At the r2SCAN meta-GGA level, Pd3Al (space group Pm-3m) shows a formation enthalpy of -0.61 eV atom⁻¹.
Experimentally, Ni0.5Pt0.5 (alloy, Fm-3m) has an ordered moment of 0.28 μB (for Ni, magnetic diffuse neutron scattering). According to WC, L10 NiPt has a mean density of states in a window of roughly ±0.2 eV centred on E_F of 1.507 states/eV per atom, an average Fermi velocity of 3.156 10⁵ m/s, a DOS spin polarization near E_F of -47.21 % and a highest spin magnetic moment among all atomic sites of 0.712 μB.
According to optB88-vdW, niobium tin sulfide (NbSnS4) (space group P2/m) (lattice parameters set to NbPtS4 values) has a calculated band gap of 0.00 eV.
According to PET-OMat-S (machine-learned potential), RhPt5 intermetallic (space group P4/mmm) has an elastic stiffness c44 of 83.14 GPa, a ν_H of 0.379, a longitudinal acoustic velocity (polycrystalline average) of 4.074 km/s, an isotropic aggregate V_S of 1.799 km/s and an elastic-constant Debye temperature T_D of 243.2 K.
At the SCAN+rVV10 level, cesium rubidium sulfide (Cs3RbS2) (space group P-4m2) shows a formation enthalpy of -1.26 eV atom⁻¹.
At the N12 level, TiPt2S5Se (space group P3m1) ((0001) plane strained biaxially by +1%) (remark: doubtful: the gap is so narrow that the bands may be crossed or inverted) shows a calculated minimum direct band gap of 0.252 eV.
At the vdW-DF3-opt2 level, silver palladium indium antimonide (Ag3Pd3InSb) (space group Imm2) ((010) plane strained biaxially by +1.2%) shows a mean density of states in a window of roughly ±0.2 eV centred on E_F of 0.380 states/eV per atom.
According to r2SCAN+SOC, SrMgAl3 (space group I-4m2) has a calculated band gap of 0.00 eV.
At the HSE06 hybrid DFT level, β-lutetium pyrosilicate (pressure: 4.5 GPa) shows a longest Lu bond length in the first coordination shell of 2.253 Å and a volumetric strain of -2.752 %.
According to PET-OMat-S (machine-learned potential), Co3Bi intermetallic (space group I4/mmm) (remark: without LO-TO splitting) has a highest optical phonon frequency at Γ of 219 cm^-1.
According to DFT (PBEsol), CaMnAlIn2 intermetallic (space group P4/mmm) (remark: not the ground state; doubtful) has a formation enthalpy of -0.04 eV atom⁻¹.
Measurements on unstrained EuCuSF (P4/nmm) find a = 3.949, c = 8.642 Å (diffraction). At the DFT (PBEsol) level, EuCuSF (space group P4/nmm) (ε_[001] = -1%, uniaxial) shows a lattice parameter a of 3.847 Å, a lattice constant c of 8.382 Å, a ρ of 7.136 g cm⁻³, an avg. NN distance r_NN of 2.412 Å, a smallest first-neighbour distance of sulfur of 2.384 Å and a longest S bond length in the first coordination shell of 2.384 Å.
According to r2SCAN+D3(BJ), V2S5 (space group P21/m) has a S-site bond distance averaged over the first neighbor shell of 2.239 Å.
At the r2SCAN meta-GGA level, MnFe2Pt2Co5 intermetallic (space group P4/mmm) shows a formation enthalpy of -0.17 eV atom⁻¹.
According to HSE03, a 2D sheet of PbFI has an ionization energy of 7.08 eV.
At the HSE06+D3 level, Zr2SOH2Br2 (space group Pm) (+3.6% shear, axes [100] and [010]) shows a calculated band gap of 3.31 eV.
According to r2SCAN meta-GGA, AgPdSn intermetallic (space group F-43m) has a K_0 of 100 GPa.
According to r2SCANh, SiSn (space group P63mc) has a calculated band gap of 1.00 eV.
At the r2SCAN meta-GGA level, AgZnBi (space group C2/m) (+1.2% biaxial strain in the (010) plane) shows a longest Bi bond length in the first coordination shell of 3.923 Å and an out-of-plane strain normal to (010) of -0.893 %.
According to DFT (PBEsol), sodium barium cobalt hydride (NaBaCoH6) (space group F-43m) (+1.12% shear, axes [110] and [001]) has a strain-induced change in total energy of 0.062 meV/atom and a shearing stress of 0.155 GPa.
According to r2SCAN meta-GGA, manganese ruthenium arsenide (MnRu2As) (space group P4/mmm) (FM configuration) has an average volume per atom of 13.6 Å3/atom.
According to PBEsol+DMFT, Sn4TiSSe9 (space group P3m1) has a largest screened d-shell local moment in the paramagnetic phase of 0.000 μB and a max. d-shell μ_inst of 1.417 μB.
At the DFT-LDA level, C16H28N2S2Zn (space group C2) shows an effective mass of electrons of 2.41 m₀.
At the PBEsol+DMFT level, C12H12Cl4N2Pd (space group P-1) shows a calculated band gap of 1.56 eV.
According to PET-OMAD-S (machine-learned potential), KAsNb2O6 (space group Amm2) (pressure: 6 GPa) has an average volume per atom of 12.6 Å3/atom.
When Ag0.5Au0.5 (alloy, Fm-3m) is measured, the formation enthalpy is -0.95 kcal/mol (solid solution). According to HSE06 hybrid DFT, AuAg intermetallic (space group P4/nmm) (remark: doubtful: it includes the strain energy of another functional's geometry) has a formation enthalpy of 0.01 eV atom⁻¹.
At the r2SCAN+rVV10 level, WCl3Br (space group C2/m) shows a calculated band gap of 0.34 eV.
At the DFT (PBEsol) level, Mg5PdIn2 intermetallic (space group I4/mmm) (biaxially strained by +1% in the (001) plane, cell otherwise fixed) (remark: doubtful) shows a mean density of states in a window of roughly ±0.2 eV centred on E_F of 0.336 states/eV per atom.
At the DFT (PBEsol) level, Mg4ScAg5 intermetallic (space group P4/mmm) shows an average volume per atom of 18.0 Å3/atom.
According to HSE06 hybrid DFT, HgZnSi2O6 (space group P3m1) (remark: doubtful: it includes the strain energy of another functional's geometry) has a formation enthalpy of -1.43 eV atom⁻¹.
At the HSE06 hybrid DFT level, calcium silver tin selenide (CaAg2SnSe4) (space group I-42m) (remark: doubtful: it includes the strain energy of another functional's geometry) shows a formation enthalpy of -0.76 eV atom⁻¹.
According to DFT (PBEsol), CoPd2Ni6 intermetallic (space group C2/m) has a mean density of states in a window of roughly ±0.2 eV centred on E_F of 1.409 states/eV per atom, a DOS spin polarization near E_F of -77.09 % and a highest spin magnetic moment among all atomic sites of 1.863 μB.